Calculated properties

Ba2As (I4/mmm) by GGA-PBEsol => lattice constant a 4.904 Å, lattice constant c 17.80 Å, density 5.426 g/cm³, mean distance to the nearest neighbour 3.308 Å, shortest distance between two atoms 3.266 Å; vs experiment: a = 5.13, c = 17.36 Å (diffraction)
galena (PbS) (Fm-3m, No. 225), Ir_Pb defect, x_Ir = 6.25% by rev-vdW-DF2 (remark: doubtful: the moment doesn't fit the electron count, so bands are partly filled on this k-mesh) => net spin moment of the cell 0.554 μB, largest spin moment on one atom 0.137 μB
BaSrFeO4 (Cmcm), neutral F interstitial, 28-atom cell by HSE => net spin moment of the cell 17 μB, largest spin moment on one atom 3.956 μB
zinc-blende CdS, I_S defect, x_I = 6.25% by HSE => calculated widest gap near the Fermi level 1.944 eV, calculated gap between filled and empty levels 0.000 eV; vs experiment: undoped CdS (sphalerite, F-43m): band gap 2.42 eV (298 K)
Fe8 N1, (101)-oriented film, thickness ≈ 8 Å, Al substituted for the outermost Fe by HSE => magnetic moment 2.19 μB per atom
orthorhombic Sc1 Si1(001) (Pnma, No. 62), d_slab = 5.3 Å by GGA-PBEsol => surface energy 1.92 J/m²
tetragonal Ag1 Pd2 W1 (P4/mmm, No. 123), Au_Ag defect, x_Au = 25% by rMGGAC => density of states within about 0.4 eV of the Fermi level 0.551 states/eV per atom
orthorhombic Ag1 Ce1 Si2 (Cmcm, No. 63) by PET-OMat-S (machine-learned potential) => volume 19.4 Å³ per atom
Rh2NiSn (Fm-3m), Pt substituting for Ni, 1 in 8 by PET-OMat-S (machine-learned potential) => substitution energy 0.23 eV
tetragonal Hf2 Nb1 Sb1 (P4/mmm, No. 123) by r²SCAN-L => density of states within about 0.4 eV of the Fermi level 0.670 states/eV per atom
orthorhombic Pb3 Se3 Sn1 Te1 (Amm2, No. 38), Na_Pb defect (next to 4 Se and 2 Te), sublattice concentration 1/12 by MS-B86bl (remark: doubtful: it includes the strain energy of another functional's geometry) => substitution energy -0.78 eV
cubic Ni3 W1 (Pm-3n, No. 223) by SG4 => bulk modulus 269 GPa